Computed values

O6 Pb2 Sc1 Ta1 (space group Pmm2, no. 25); LDA (remark: doubtful: it includes the strain energy of another functional's geometry); formation energy per atom -2.66 eV/atom
chalcopyrite CuGaSe2 (space group I-42d); PBEsol+D3(BJ); theoretical band-gap energy 0.15 eV; vs measured: band gap = 1.67 eV (chalcopyrite, direct)
Br1 I1 K2 (space group P4/mmm, no. 123), shear strain of +2.25% between the [100] and [001] directions; GW (G0W0@PBE); theoretical band-gap energy 5.05 eV
Ga3 S4 Sb1 (space group I4/mmm, no. 139), -4.5% (001) biaxial strain; r²SCAN; energy relative to the unstrained structure 39.52 meV/atom; ⟨σ_∥⟩ (tension positive) -6.274 GPa
FePd3 (space group P4/mmm); EAM (force field) (remark: not the ground state); volume 14.0 Å³ per atom
Cu1 Mg1 (space group Pm-3m, no. 221), shear strain of +2.25% between the [001] and [110] directions; AM05; N(E) within ~0.2 eV of E_F 0.291 states/eV per atom; average Fermi velocity 11.56 10⁵ m/s; energy relative to the unstrained structure 1.488 meV/atom; shear stress σ_s 1.424 GPa
In5 Ir1 La1 (space group P4/mmm, no. 123), +0.8% (001) biaxial strain; GGA-PBEsol; N(E) within ~0.2 eV of E_F 0.335 states/eV per atom; energy relative to the unstrained structure 1.256 meV/atom; ⟨σ_∥⟩ (tension positive) 1.100 GPa
marcasite FeTe2 (space group Pnnm); GGA-PBEsol; volume 21.0 Å³ per atom; vs measured: volume = 21.44 Å³/atom (diffraction)
SnSi3O8 (space group Cmmm), on the lattice of GeSi3O8; GGA-PBEsol; CBM effective mass 0.43 m_0
rock-salt PbSe (space group Fm-3m), at 1 GPa; GGA-PBEsol (remark: doubtful: the gap is so narrow that the bands may be inverted); hole conductivity effective mass (directional harmonic mean) 0.092 m_0; vs measured: PbSe (Fm-3m) at ambient pressure: hole mass = 0.34 m_e (weighted average)
Ba1 C2 Co1 O6 (space group C2/m, no. 12); PBE+U; a-axis lattice constant 8.797 Å; b lattice parameter 5.057 Å; unit-cell edge length c 6.424 Å; β (conventional cell) 117.5 deg
Al1 Au2 Mg1 (space group P63/mmc, no. 194), under uniaxial strain of -3% in the [0001] direction, other dimensions fixed; GGA-PBE (remark: doubtful); energy relative to the unstrained structure 9.515 meV/atom